DFT results

Al3GaO6 (R3, no. 146), under biaxial strain of +1.5% in the (11-20) plane by HSE06@PBE => computed Eg^dir 6.406 eV; vs experimental value: Al3GaO6 (alloy, R-3c): band gap = 7.88 eV (film, XPS energy-loss onset)
natrite (disodium carbonate), under biaxial strain of +1% in the (010) plane by r²SCAN => computed Eg^dir 4.864 eV
Ge3SiC4 (P3m1) by HSEsol => computed Eg^dir 2.104 eV
high cristobalite (silicon(IV) oxide), +1.2% [001] uniaxial strain by GLLB-SC => computed Eg^dir 10.12 eV; vs experimental value: unstrained SiO2 (P42/mnm): optical gap = 8.75 eV (single crystal, 290 K, optical absorption threshold)
Sn5GeSi4 (Imm2), -1% biaxial strain in the (001) plane by HSE06@PBE => computed Eg^dir 1.339 eV
cubic potassium tantalum oxide, +2.4% biaxial strain in (111), no Poisson relaxation by GW (G0W0 from LDA) => computed Eg^dir 4.035 eV; vs experimental value: unstrained KTaO3 (Pm-3m): smallest direct gap = 4.15 eV (295 K, spectroscopic ellipsometry)
lead zirconate titanate 50/50 (Amm2, no. 38), under biaxial strain of +0.75% in the (001) plane by PBE => computed Eg^dir 2.245 eV
Ge2SbS2I3 (Cmcm, no. 63), at 2 GPa by HSE06@PBE => computed Eg^dir 1.359 eV
Hf2CaBaO6 (P4/mmm, no. 123), in the BaPbHf2O6 lattice by SCAN => computed Eg^dir 4.418 eV
Mg2SnGeN4 (Pc), +2% uniaxial strain along [001] by PBEsol => computed Eg^dir 1.742 eV
Sn2Mg2S3Se (Cm, no. 8) by HSE06@PBE => computed Eg^dir 1.437 eV
CdZn2O3 (Cmc2_1, no. 36), +3% biaxial strain in (001), no Poisson relaxation by PBE => computed Eg^dir 0.268 eV
SnMg2GeO6 (R3, no. 146) by rSCAN => computed Eg^dir 3.709 eV
GeSiO4 (C2, no. 5), +1.2% [100] uniaxial strain by HSE06@PBE => computed Eg^dir 5.684 eV
Al3Ga5Se6S2 (P3m1, no. 156), +2% biaxial strain in (0001), no Poisson relaxation by HSE06@PBE => computed Eg^dir 1.378 eV
Pb3SSe2 (C2/m), +1.2% biaxial strain in the (001) plane by HSEsol => computed Eg^dir 0.752 eV